First-principles data

| Formula | Symmetry | System | Theory | Volume per atom [Å³ per atom] | measured |
|---|---|---|---|---|---|
| CuZnCr4O8 | I-4m2 | +2.4% biaxial strain in the (100) plane | DFT-PBEsol | 10.2 | - |
| In2GaN3 | No. 156 | - | DFT-PBEsol | 14.1 | - |
| RuCo2Ni2Si10 | No. 166 | +2% isotropic strain within the (0001) plane | DFT-PBEsol | 13.4 | - |
| Ba4HfZr3O12 | No. 229 | - | PET-OMAD-S (machine-learned potential) | 14.6 | - |
| S2MoO9 | No. 65 | - | DFT-PBE | 11.8 | - |
| SrPd2As2 | P4/nmm | - | DFT-PBEsol | 19.5 | - |
| MgHg3Zn2S6 | P3m1 | -2.25% uniaxial strain along [0001] | MACE-MPA-0+D3(BJ) (machine-learned potential) | 23.0 | - |
| B1 indium nitride | - | - | DFT-PBE | 13.0 | InN (P63mc): volume 15.39 Å³/atom (diffraction) |
| Mg3ZnS4 | No. 221 | - | DFT-PBEsol | 17.0 | - |
| molybdenum diphosphide | No. 12 | - | MACE-MPA-0 (machine-learned potential) | 14.8 | - |
| simple cubic antimony | - | pressurized to 0.5 GPa | RPBE | 31.2 | Sb (Pm-3m) at ambient pressure: volume 31.55 Å³/atom (diffraction) |
| Hg5Se2Te3 | C2 | -3% biaxial strain in the (001) plane | Stillinger-Weber (force field) | 30.5 | - |
| spinel cadmium indate | - | -1% isotropic strain within the (110) plane | CHGNet 0.3.0 (machine-learned potential) | 14.3 | unstrained CdIn2O4 (Fd-3m): volume 13.75 Å³/atom (diffraction) |
| MgHgZn3Se5 | No. 160 | - | PET-MAD-S 1.6 (machine-learned potential) | 24.8 | - |
| Hg4Te3Se | No. 215 | uniaxial [110] strain of -0.8% | Stillinger-Weber (force field) | 32.2 | - |
| W2MoO9 | No. 164 | - | PET-OMat-S (machine-learned potential) | 14.2 | - |
| AuCu9In2 | Cmmm | at 6 GPa | SevenNet-l3i5 (machine-learned potential) | 13.5 | - |
| orthorhombic zinc silicon nitride | - | - | PET-OMAD-S (machine-learned potential) | 10.3 | - |
| FeRuCo3Ni3 | No. 115 | uniaxial [100] strain of -2% | MACE-MPA-0 (machine-learned potential) | 11.5 | - |
| Ga4AlP2As3 | No. 160 | -1.5% isotropic strain within the (0001) plane | DFT-PBEsol | 21.2 | - |
| Sn2SSe | No. 166 | - | PET-OMAD-S (machine-learned potential) | 24.9 | - |
| Hf3Zr | Pmm2 | -1.2% biaxial strain in the (010) plane | DFT-PBEsol | 21.5 | - |
| HfTi3Si4 | Pmmm | +0.5% biaxial strain in the (001) plane | DFT-PBE | 15.4 | - |
| RuPtNi2Si4 | No. 6 | - | DFT-r2SCAN | 13.2 | - |